Simulation summary

- orthorhombic zirconium monogermanide (space group Cmcm, No. 63): r2SCAN theoretical density 7.25 g/cm^3, energy relative to the most stable decomposition products 12 meV per atom, E_coh 5.65 eV/atom, electronic density of states at the Fermi level N(EF) 0.29 per eV per atom
- orthorhombic PdNi2 (space group Immm, No. 71): r2SCAN site magnetic moment (max.) 0.91 μ_B, Js 0.62 T, spin polarization ratio at the Fermi energy (absolute value) 80 %, energy of the lowest non-ferromagnetic order relative to the ferromagnetic state 49 meV per magnetic atom
- rutile tungsten dioxide(210) (space group P4_2/mnm, No. 136): r2SCAN surface energy γ 1.72 J/m2
- hexagonal Al3Ta5C(10-10) (space group P6_3/mcm, No. 193): r2SCAN surface energy γ 2.35 J/m2
- NiPd2F9 (space group P321): r2SCAN site magnetic moment (max.) 1.74 μ_B, Js 0.08 T, spin polarization ratio at the Fermi energy (absolute value) 100 %, energy of the lowest non-ferromagnetic order relative to the ferromagnetic state 24 meV per magnetic atom
- cubic zirconium vanadate (space group Pa-3, No. 205): r2SCAN average volume per atom 17.7 A^3/atom
- tetragonal dihafnium silicide (space group I4/mcm, No. 140): PBEsol B0 149 GPa
- tetragonal Bi2CuDy (space group P4/nmm, No. 129): r2SCAN (remark: another defect is cheaper) lowest E_f (antisite pair) 2.60 eV
- ilmenite sodium bismuthate: r2SCAN+rVV10 interband spacing to the next-higher band at the electron band edge 2.49 eV, smallest separation ΔE_min to the next band for near-edge hole states 0.00 eV, mh* along the lightest direction 10.08 m0, mh* along the heaviest direction 15.94 m0, abs(Ev↑ − Ev↓) 0.00 eV, vertical energy spacing from the valence band edge to the next band below 0.13 eV
- orthorhombic KLaSiC4N8 (space group P2_12_12, No. 18): HSE06 calculated VBM–CBM gap 5.23 eV
- ScInN2 (space group Pmc21), (110) surface: G0W0@r2SCAN, with the vacuum from r2SCAN G₀W₀ ionisation potential (IP) 5.56 eV, E_vac − E_CBM (G_0W_0) 2.78 eV
- orthorhombic CdCu2SiTe2S2 (space group Fmm2, No. 42): r2SCAN calculated VBM–CBM gap 0.64 eV
- Pd8Ga2Te (space group Imma), (130) surface: r2SCAN surface energy γ 1.16 J/m2
- rhombohedral InAsTe3 (space group R3m, No. 160): HSE06 calculated smallest direct band-gap energy Eg,dir 1.44 eV, calculated band gap in the presence of spin-orbit coupling 0.80 eV
- monoclinic GaZr15Si16 (space group C2, No. 5), Ga in dilute solid solution: r2SCAN (remark: with the Ga on Si) enthalpy of solution of the dopant -1.00 eV, dopant solution energy at the solubility limit -0.15 eV, volume change per dopant atom 2.8 Å^3, vacancy–solute binding energy Eb -0.26 eV
- CaBi2O6 (space group P-31m): r2SCAN theoretical density 6.94 g/cm^3, energy relative to the most stable decomposition products 28 meV per atom, E_coh 4.11 eV/atom
- tetragonal ZnCs3Br5(100) (space group I4/mcm, No. 140): r2SCAN+rVV10 VBM depth below vacuum 5.77 eV
- orthorhombic Ir2W (space group Cmcm, No. 63): r2SCAN average volume per atom 14.6 A^3/atom
- hexagonal Pt4PrB(0001) (space group P6/mmm, No. 191): RPBE H adsorption energy (RPBE) -0.66 eV, S adsorption energy (RPBE) -2.046 eV, difference in energy of adsorption (H minus S) at the GGA-RPBE level 1.39 eV
- Sr3(AsO4)2 (space group R-3m): HSE06 calculated smallest direct band-gap energy Eg,dir 6.27 eV, calculated band gap in the presence of spin-orbit coupling 6.22 eV
- MnAl2 (space group I4/mmm): r2SCAN mean E_vac for a set of vacancies 0.91 eV
- BiGaTeO6 (space group P312): r2SCAN calculated VBM–CBM gap 2.84 eV; vs measured: band gap 3.49 eV (298 K, UV-vis diffuse reflectance)
- monoclinic Li4C3 (space group C2/m, No. 12): HSE06 calculated VBM–CBM gap 1.62 eV
- beta-zirconium monosilicide (space group Cmcm, No. 63): PBEsol E_form -1.03 eV/atom; vs measured: ZrSi (phase not stated): formation enthalpy -147.8 kJ/mol